First-principles data

RuNbO5 in P-1; r2SCAN; shear modulus: 77 GPa; Young's modulus: 195 GPa
Pd5CuBe3 in I4mm, #107; r2SCAN; shear modulus: 74 GPa; Young's modulus: 195 GPa
Mo10Re3Al in P4/mmm; r2SCAN; shear modulus: 130 GPa; Young's modulus: 337 GPa
TlBaLaSc2Se2S4 in Cmmm; r2SCAN; shear modulus: 21 GPa; Young's modulus: 55 GPa
AlB2-type NbB2 in P6/mmm; r2SCAN; shear modulus: 212 GPa; Young's modulus: 514 GPa [measured: Young's modulus 539 GPa (powder)]
Sn2OIF in P21/m, #11; r2SCAN; shear modulus: 14 GPa; Young's modulus: 34 GPa
beta-V2O5 in P21/m, #11; r2SCAN+U+rVV10; shear modulus: 48 GPa; Young's modulus: 116 GPa
Rb2PdBi2 in Cmcm, #63; r2SCAN+rVV10; shear modulus: 10 GPa; Young's modulus: 24 GPa